Computed values

Crystal  Symmetry  Case  Theory  Remark  Result  experiment
Fe12CoNiPt2  I4/mmm  -  SCAN  -  density of states within about 0.4 eV of the Fermi energy 0.599 states/eV per atom; spin polarisation in the vicinity of the Fermi level -55.81 %; largest atomic spin magnetic moment 2.998 μ_B  -
Ca1 Mo2 O8 Sr1  I$\bar{4}$  -  DFT (PBEsol)  -  formation enthalpy -2.59 eV atom⁻¹  -
Al4 As1 N1 P2  Pmm2  Ge on the Al site (site 2 of 4), 1/16 substitution  hybrid DFT (HSE06)  -  calculated widest DOS gap near the Fermi level E$_{F}$ 1.226 eV; calculated E$_{gap}$ (HOMO-LUMO) 0.000 eV  -
Pd12 Sr1  Immm  Cd on the Pd site (site 2 of 3), 1/24 substitution  DFT (r2SCAN)  -  lattice parameter along the a axis 5.234 Å; cell parameter along the b axis 9.141 Å; unit-cell edge length c 9.131 Å; doped-site bond distance d$_{avg}$, averaged over the 14 nearest neighbours 2.980 Å; ΔV$_{atom}$/V$_{atom}$ 0.903 %  -
Hf3Zr2S6Te4  Cm  sheet, 2 layers  HSE06+D3(BJ)  -  calculated bandgap 0.00 eV  -
Cs2 H4 Pt1  P4$_{2}$/mnm  (1 0 0) face, t$_{film}$ = 15.2 Å  DFT (r2SCAN)  -  ionization potential (IP) 4.36 eV  -
Nb1 S10 Sn3 Ti1  P3m1  -  DFT (r2SCAN)  -  density of states within about 0.4 eV of the Fermi energy 0.216 states/eV per atom  -
Cd5 S1 Se3 Te1  R3m  -  hybrid DFT (HSE06)  -  average volume per atom 29.5 Å³ per atom  -
Mg2CdSc6In3  C2/m  -  WC  -  density of states within about 0.4 eV of the Fermi energy 0.913 states/eV per atom  -
Cr2 Ga2 S5 Se1  Cm  -  vdW-DF2  -  formation enthalpy -0.77 eV atom⁻¹  -
Ca2 Pd1 Si3 Zn4  P$\bar{4}$m2  -  r2SCAN+rVV10  -  density of states within about 0.4 eV of the Fermi energy 0.289 states/eV per atom  -
ilmenite-type MgGeO$_{3}$  R$\bar{3}$  P on the Mg site, 1/8 substitution  hybrid DFT (HSE06)  -  calculated widest DOS gap near the Fermi level E$_{F}$ 2.052 eV; calculated E$_{gap}$ (HOMO-LUMO) 1.382 eV; total spin moment per cell 1 μ_B; largest atomic spin magnetic moment 0.385 μ_B  undoped MgGeO3 (Pbca): optical gap 5.68 eV (polycrystal, 295 K, diffuse reflectance)
Au2 Bi2 In1 Sb1  -  thin film exposing the (11$\bar{2}$0) face, thickness ≈ 9 Å, indices referred to the ordered cell  hybrid DFT (HSE06)  -  WF 4.28 eV  -
Co1 Fe2 Ni4  I4/mmm  (1 1 0) face, t$_{film}$ = 3.5 Å  MACE-MPA-0 (machine-learned potential)  -  surface energy γ 2.18 J m⁻²  -
Nb1 O4 V1  C2/m  (0 0 1) face, t$_{film}$ = 6.2 Å  hybrid DFT (HSE06)  -  mean nearest-neighbor separation 1.884 Å; slab thickness d between the centres of the outermost atoms 4.644 Å; minimum interatomic distance 1.782 Å  -
Ag1 Ca4 Pd3 Zn2  C2  -  PET-OMat-S (machine-learned potential)  -  polycrystalline transverse sound velocity 2.035 km s⁻¹; Debye temperature from elastic constants 240.5 K  -
Ag1 As1 Cu2 S4  Fmm2  -  DFT (r2SCAN)  -  lattice parameter along the a axis 7.819 Å; cell parameter along the b axis 7.820 Å; unit-cell edge length c 10.16 Å; ρ 4.684 g/cm3; mean nearest-neighbor separation 2.284 Å; average distance d$_{avg}$ from S to the 4 nearest atoms 2.337 Å  -
Mo1 S4 Te4 W3  -  Cl on the S site (site 2 of 2) in a sheet, 1/12 substitution  DFT (r2SCAN)  -  lattice parameter along the a axis 3.383 Å; cell parameter along the b axis 11.70 Å; vertical distance between the top and bottom atoms 3.661 Å; doped-site bond distance d$_{avg}$, averaged over the 3 nearest neighbours 2.520 Å; relative change in area per atom 1.081 %  -
Ag1 Pd1 Sc2  Fm$\bar{3}$m  neutral Sc antisite on the Pd site, relative to the pure elements, supercell of 32 atoms  MS-B86bl  doubtful: it includes the strain energy of another functional's geometry  E$_{form}$ 2.81 eV  -
TaMo3S6Se2  P-6m2  Cl substituting for Se, 1 in 8  HSE06+D3(BJ)  -  substitutional energy -1.26 eV  -
C2 Hf2 N3 Zr3  Cm  neutral vacancy on the N sublattice (site 3 of 3), periodic cell with 30 atoms  DFT (r2SCAN)  -  density of states within about 0.4 eV of the Fermi energy 0.215 states/eV per atom  -
Ni3 W1  P6$_{3}$/mmc  -  MACE-MPA-0 (machine-learned potential)  -  elastic stiffness c44 73.39 GPa; isotropic Poisson ratio (VRH) 0.318; aggregate compressional wave velocity V$_{P}$ 5.182 km s⁻¹; polycrystalline transverse sound velocity 2.679 km s⁻¹; Debye temperature from elastic constants 390.7 K  -
PtSn2Nb2S10  Cm  -  r2SCAN+D3(BJ)  -  average interlayer spacing 5.715 Å  -
La1 Sc6 Y1  P$\bar{6}$m2  neutral La antisite on the Sc site (site 2 of 2), relative to the pure elements, supercell of 24 atoms  DFT (r2SCAN)  -  E$_{form}$ 0.03 eV  -
Ge1 La2 S5  Pbam  -  optB88-vdW  doubtful: it includes the strain energy of another functional's geometry  formation enthalpy -1.69 eV atom⁻¹  -
Hf2Nb2CN3  P4/mmm  Ti substituting for Hf (next to 6 N), 1 in 8  PET-OMat-S (machine-learned potential)  -  substitutional energy 0.32 eV  -
Al1 Sb1  Cm  -  HISS  -  calculated bandgap 0.00 eV  Al1 Sb1 (zincblende, F-43m): band gap 1.63 eV
In3 Pd2 Sr2  C2/m  (0 0 1) face, t$_{film}$ = 7.0 Å  DFT (PBEsol)  -  surface energy γ 0.99 J m⁻²  -
YTlSSe  P63mc  P substituting for S, 1 in 8  DFT (r2SCAN)  doubtful: the moment doesn't fit the electron count, so bands are partly filled on this k-mesh  total spin moment per cell 0.887 μ_B; largest atomic spin magnetic moment 0.303 μ_B  -
La2Ni2Ga  C2/c  (010) surface, 8.2 Å film  EV93  -  WF 2.60 eV  -
Ag1 Fe1 O8 S2  C2/m  -  DFT (PBEsol)  not the ground state  largest atomic spin magnetic moment 3.890 μ_B  -
Cd2 Pb4 Sn1 Te7  Cm  neutral Cd antisite on the Pb site (site 2 of 4), periodic cell with 42 atoms  hybrid DFT (HSE06)  -  calculated widest DOS gap near the Fermi level E$_{F}$ 0.384 eV; calculated E$_{gap}$ (HOMO-LUMO) 0.384 eV  -